Computed values

In experiments on CdAl2S4 (I-4), the volume is 22.82 Å³/atom (diffraction). Within PET-OMat-S (machine-learned potential), spinel CdAl2S4 (space group Fd-3m) is found to have an atomic volume of 19.9 A^3/atom. layered RhLiO2 (space group R-3m) was studied in r2SCAN, where its atomic volume equals 9.4 A^3/atom. Within r2SCAN, wurtzite SiGe (space group P63mc) is found to have an atomic volume of 21.3 A^3/atom. Experiment gives NbKO3 (P4mm) a volume of 12.98 Å³/atom (diffraction). Within PBE, rhombohedral NbKO3 (space group R3m) is found to have an atomic volume of 13.4 A^3/atom. Within r2SCAN, ordered Ge0.125Sn0.875 (space group P-43m) is found to have an atomic volume of 33.7 A^3/atom. In the lab, ScB2 (P6/mmm) shows a volume of 10.08 Å³/atom (diffraction). AlB2-type ScB2 was studied in PBE, where its atomic volume equals 10.1 A^3/atom. Within MACE-MPA-0 (machine-learned potential), PtFeGeSi (space group P21) is found to have an atomic volume of 14.0 A^3/atom. CuCd3Th8 (space group P422) was studied in r2SCAN, where its atomic volume equals 28.7 A^3/atom.